DFT results

| Crystal | Symmetry | Case | measured | Functional | Remark | Result |
|---|---|---|---|---|---|---|
| Pb₂TiSnO₆ | P4/mmm, #123 | - | - | PBE | - | lowest ω_opt(Γ) (< 0 if imaginary) -213.2 1/cm |
| Ge2As2Te5 | P-3m1 | +3% uniaxial strain along [11-20] | - | rev-vdW-DF2 | doubtful: the gap is so narrow that the bands may be inverted | orientationally averaged effective hole mass (harmonic average) 0.056 m_e |
| IrPtGeSi | P2₁/m, #11 | -4.5% axial strain in the [010] direction | - | MS2 | - | average DOS within approximately ±0.2 eV of the Fermi level 0.198 states/eV per atom |
| PbSb2O6-type SrSb2O6 | P-31m | -3% uniaxial strain along [0001] | - | PBEsol | - | orientationally averaged effective hole mass (harmonic average) 3.304 m_e; strain-induced change in total energy 3.859 meV per atom; uniaxial stress (+ tensile, − compressive) -2.582 GPa |
| PbC | R3̄m, #166 | - | - | RPBE | - | average DOS within approximately ±0.2 eV of the Fermi level 0.340 states/eV per atom; mean Fermi velocity ⟨vF⟩ 7.691 10⁵ m/s |
| YSc₃In₂N₆ | Cm, #8 | -1.5% axial strain in the [100] direction | - | PBE | - | average volume per atom 12.5 Å³ per atom |
| β-dimolybdenum nitride | - | biaxially strained by -0.5% in the (001) plane | unstrained Mo2N (I41/amd): volume = 11.76 Å³/atom (diffraction) | PET-OMat-S (machine-learned potential) | - | average volume per atom 12.0 Å³ per atom |
| CSi₇ | Pm, #6 | - | - | PET-MAD-S 1.6 (machine-learned potential) | - | average volume per atom 17.3 Å³ per atom |